Crystal & Symmetry & System & Method & Remark & Conduction band minimum below the vacuum level [eV] & measured \\
\hline
rock-salt SrSe(110) surface & - & 19.7 Å thick & PBEsol & - & 2.42 & SrSe (Fm-3m): electron affinity = 1.77 eV (temperature dependence of conductivity and thermionic emission) \\
zinc-blende HgS(110) surface & - & 18.7 Å thick & PBEsol & - & 5.33 & - \\
MoSTe & - & freestanding sheet & PBEsol & doubtful & 4.74 & - \\
ordered Sb2S1.5Te1.5(010) surface & C2/m & 4.1 Å thick & PBE & - & 3.62 & - \\
CuPt-ordered InGaAs2 & R3m & (11-20) surface, 6.2 Å film & PBE & - & 4.53 & - \\
BiSb3Te6 & Cm & sheet, 1 layer & HSEsol & - & 4.26 & - \\
cuprite (Cu2O) & - & (111) face, 9.9 Å thick & HSE06 & - & 3.92 & Cu2O (Pn-3m): electron affinity = 3.1 eV (approximate value) \\
matlockite-type BaFCl(100) surface & P4/nmm & 11.1 Å thick & PBE & - & 1.21 & - \\
InGaAlAs3(11-20) surface & P3m1 & 6.2 Å thick & PBEsol & - & 4.85 & - \\
Cs4CdAsP(11-20) surface & R3m & 12.4 Å thick & HSE06@PBE & - & 1.64 & - \\
bulk Janus 3R-MoSSe & - & freestanding sheet, 2L & PBE+D3(BJ) & doubtful & 3.60 & - \\
InAgTe2(100) surface & P-42_1m & 14.7 Å thick & PBE & - & 4.27 & - \\
In4AlP3As2 & R3m & (11-20) surface, 6.2 Å film & HSE03 & - & 4.54 & - \\
PbCl2-type YbH2(110) surface & - & 5.9 Å thick & HSE06 & 4f levels left out & 1.38 & - \\
In5P4As & Imm2 & (100) surface, 6.4 Å film & PBE & - & 4.48 & - \\
CdHgAsI(11-20) surface & R3m & 6.7 Å thick & vdW-DF-cx & - & 3.36 & - \\